Calculated properties

Calculations on Al4AsSb3 (space group Cm) (-1.5% biaxial strain in the (010) plane) with PET-OMat-S (machine-learned potential) yield an atomic volume of 27.8 Å^3/atom.

With optB88-vdW, we obtain for InF3 (space group R-3c) an electron effective mass of 0.51 m₀.

With rev-vdW-DF2, we obtain for InGa₃N₃Sb (space group P3m1) an atomic volume of 16.0 Å^3/atom.

Calculations on 4H-SiC (space group P6₃mc) (+1.5% equibiaxial strain in (0001)) with Tersoff (force field) yield an atomic volume of 10.6 Å^3/atom. Measurements on unstrained SiC (24-layer polytype, R3m) find a volume of 10.37 Å³/atom (diffraction).

Calculations on PbSiGe₂ (space group P3m1) with GGA-PBE yield an atomic volume of 27.2 Å^3/atom.

Calculations on MnCoNi₆ (space group P4/mmm) (+4.5% equibiaxial strain in (001)) with GGA-PBE yield an atomic volume of 11.6 Å^3/atom.

Calculations on TaMoB4 (space group Pmmm) with GGA-PBE yield a density of states within about 0.2 eV of the Fermi energy of 0.386 states/eV per atom.

With PET-OMAD-S (machine-learned potential), we obtain for Sc4Mn7Al (space group P-3m1) (-3% uniaxial strain along [11-20]) an atomic volume of 13.7 Å^3/atom.

With Stillinger-Weber (force field), we obtain for type-VIII clathrate Si (+2.4% axial strain in the [001] direction) an atomic volume of 22.7 Å^3/atom. Measurements on unstrained Si (Fd-3m) find a volume of 20.02 Å³/atom (diffraction).

With GGA-PBE, we obtain for Hf₅Zr₂N₇ (space group C2/m) a shortest Hf–X distance (X in the first shell) of 2.249 angstrom and a first-shell Hf bond distance (max.) of 2.294 angstrom.

With r2SCAN+rVV10, we obtain for WReSe₄ (space group P6̄m2) (at 3 GPa) a calculated Eg of 0.00 eV.

Calculations on ordered Zr₀.₅Ti₀.₅O₂ (space group Pmn2₁) ([100], [010] shear strain component = +4.5%) with GGA-PBE yield a calculated Eg of 3.38 eV. Experimentally, unstrained Zr0.5Ti0.5O2 (alloy, Pbcn) has a band gap of 3.65 eV (diffuse reflectance at room temperature).

With r²SCAN, we obtain for PbZrO₃ (space group P4mm) (+3.6% equibiaxial strain in (100)) an atomic volume of 15.3 Å^3/atom. In experiments on unstrained PbZrO3 (Pbam), the volume is 14.27 Å³/atom (100 K, diffraction).

With DFT-LDA, we obtain for ordered HgGaSe₁.₅Te₀.₅ (space group P3m1) (remark: doubtful: it includes the strain energy of another functional's geometry) an E_f of -0.20 eV atom⁻¹.

With GGA-PBEsol, we obtain for HfSnO₄ (space group Pmma) a static dielectric constant of 6.7.

With DFT-LDA, we obtain for ordered Ge₀.₅Si₀.₅CrSe₃ (space group R3) a net magnetization of 0.60 Bohr magnetons per atom.

Calculations on NaZnHCl₂ (space group Pmmm) (at 15 GPa) with GGA-PBE yield an a of 3.219 angstrom, a cell length b of 3.276 angstrom, a cell parameter along the c axis of 6.641 angstrom, a calculated density of 3.800 g/cm3, an avg. NN distance rNN of 2.171 angstrom and a shortest Zn–X distance (X in the first shell) of 1.609 angstrom.

Calculations on cubic Laves phase ScCo₂ with PBE+rVV10L yield a net magnetization of 0.59 Bohr magnetons per atom.

With DFT-LDA, we obtain for PtNi3GeSi3 (space group Pm) a density of states within about 0.2 eV of the Fermi energy of 0.300 states/eV per atom.

With r²SCAN, we obtain for SiGeO4 (space group I41md) an atomic volume of 8.6 Å^3/atom.

With r²SCAN, we obtain for Mn₂PtPd₅ (space group P4/mmm) (same cell size and shape as Mn₂PtNi₅) a net magnetization of 1.08 Bohr magnetons per atom.

Calculations on a sheet of ordered Sb₂Se₂.₅S₀.₅ with r²SCAN yield a conduction band minimum below the vacuum level of 4.59 eV.

With revPBE, we obtain for GaAlCO (space group P3m1) (+3.6% uniaxial strain along [0001]) an atomic volume of 12.9 Å^3/atom.

Calculations on FeB-type TiSi (space group Pnma) with PBEsol+SOC (remark: doubtful: the average over energy may be far from the value at the Fermi level itself, and can even change the other way) yield a density of states within about 0.4 eV of the Fermi energy of 0.400 states/eV per atom.

Calculations on tetragonal ZnF₂ (+3% axial strain in the [001] direction) with PBE+D3 yield a calculated Eg of 3.39 eV. As measured, unstrained ZnF2 (P42/mnm) has a band gap of 7.0 eV.

With r2SCAN+D3(BJ), we obtain for Zn2SSe (space group P3m1) (at 1 GPa) (remark: without LO-TO splitting) a top zone-centre optical mode of 345 1/cm.

Calculations on Na2Al2SiAs (space group P4mm) with PET-OMat-S (machine-learned potential) yield a C44 of 17.08 GPa.

Calculations on ordered Ga₀.₈Al₀.₂P₀.₈As₀.₂ (space group Imm2) with GGA-PBEsol yield a directional harmonic mean hole mass ⟨1/mh*⟩⁻¹ of 0.211 m₀.

Calculations on ordered W₀.₅Mo₀.₅Al₅ (space group P312) (at 12 GPa) with MS2 yield a density of states within about 0.4 eV of the Fermi energy of 0.161 states/eV per atom.

Calculations on ordered AlP₀.₄As₀.₆ (space group I4̄m2) (under uniaxial strain of +2% in the [100] direction, other dimensions fixed) with DFT-LDA yield a calculated smallest direct gap of 1.384 eV.

Calculations on a sheet of CrMoO₆ with DFT-LDA (remark: doubtful) yield a calculated smallest direct gap of 1.526 eV.

With GGA-PBE, we obtain for YPbPS (space group P4/mmm) (remark: doubtful) a density of states within about 0.2 eV of the Fermi energy of 0.054 states/eV per atom.